First-principles data

Formula & Space group & System & Functional & Result & experiment \\
\hline
Mn2Fe2O5 & C2/m & - & r2SCAN & volume 10.9 Å³ per atom & - \\
NaLi2YSb2 & P63/mmc & - & HSE06 & calculated band gap 0.50 eV & - \\
B2 GdAl & - & - & r2SCAN & density 6.37 g/cm³; energy above competing phases 71 meV/atom; cohesive energy 4.21 eV/atom; states at Fermi level 0.20 per eV per atom & density 5.937 g/cm³ (cubic, X-ray density) \\
Co1 H1 Ni3 & Pm$\bar{3}$m, no. 221 & double counting: fixed, kelvin: 600 & PBEsol+DMFT at 600 K with a fixed double counting & magnetic ions' share of the states at the poorer edge of the gap by DMFT, taken as 0 if there is no gap or a wide band sets it 0.0 %; mean lasting moment of the Co atoms by DMFT 1.6 μB & - \\
Au1 Li2 P1 & Cmcm, no. 63 & - & HSE06 & calculated band gap 0.00 eV & - \\
As1 Cl5 Mn4 & P2/m, no. 10 & - & r2SCAN+U+rVV10 & calculated band gap 2.67 eV & - \\
Al3 Zr4 & P6/mmm, no. 191 & - & PBE & shear modulus 78.7 GPa; Young's modulus 190 GPa & - \\
Ba1 Ca1 Si1 & Pnma, no. 62 & - & r2SCAN & density 3.44 g/cm³; energy above competing phases -39 meV/atom; cohesive energy 3.46 eV/atom & - \\
B1 Mg1 Na1 O3 & C2/c, no. 15 & - & AFQMC on cohesion (with the RPA's size correction) & cohesive energy by AFQMC 5.49 eV per atom; share of the cohesive energy that comes from correlation 29 % & - \\
Mn2OsVO6 & P1 & - & r2SCAN+U & volume 11.0 Å³ per atom & - \\
NaBO2 & Pna21 & - & r2SCAN & density 3.21 g/cm³; energy above competing phases 91 meV/atom; cohesive energy 5.58 eV/atom & NaBO2 (hexagonal, R-3c): density 2.464 g/cm³ \\
Mo1 Nb1 O4 & P2$_1$, no. 4 & - & r2SCAN & density 6.13 g/cm³; energy above competing phases 32 meV/atom; cohesive energy 6.35 eV/atom; states at Fermi level 0.08 per eV per atom & - \\
CsInBr3 & P-3m1 & - & r2SCAN+rVV10 & density 4.08 g/cm³; energy above competing phases 52 meV/atom; cohesive energy 2.96 eV/atom & - \\
Co1 Mn2 Si3 Y3 & P4/nmm, no. 129 & - & r2SCAN & formation energy -0.68 eV per atom & - \\
Rb2NbVCl6 & P-3m1 & - & r2SCAN+U+rVV10 & density 3.42 g/cm³; energy above competing phases 74 meV/atom & - \\
MnO(OH)·H$_2$O & P2$_1$, no. 4 & - & r2SCAN+rVV10 & formation energy -1.43 eV per atom & Mn(OH)3 (amorphous): formation enthalpy -212 kcal/mol, or -1.31 eV/atom (298 K) \\
KSr3GeCl3 & Pm-3m & - & DD-r2SCANH with spin-orbit coupling & excess of the least direct gap over the band gap by DD-r2SCANH 0.00 eV & - \\
Sc3W15Au2 & P4/mmm & - & PBE & magnetic moment 0.00 μB per atom & - \\
KMnFeSe2 & Pmn21 & - & r2SCAN & formation energy -0.83 eV per atom & - \\
Mn3 O4 Rb2 & C2/c, no. 15 & - & r2SCAN & share of O p in the valence edge 39 % & - \\
Ne (neon) & Fm$\bar{3}$m, no. 225 & - & r2SCAN+rVV10 & formation energy -0.07 eV per atom & - \\
GdRh3B2 & P6/mmm & - & r2SCAN & largest atomic moment 7.18 μB; magnetisation 1.08 T; size of the spin polarisation at Fermi level 9 %; lead of parallel spins over the best other order 8 meV per magnetic atom & saturation moment per atom 1.283 μB \\
AuVS2 & R3m & - & r2SCAN & volume 18.3 Å³ per atom & AuVS2 (P63/mmc): volume 16.49 Å³/atom (diffraction) \\
WC-type zirconium monotelluride & - & - & r2SCAN+rVV10 & magnetic moment 0.00 μB per atom & - \\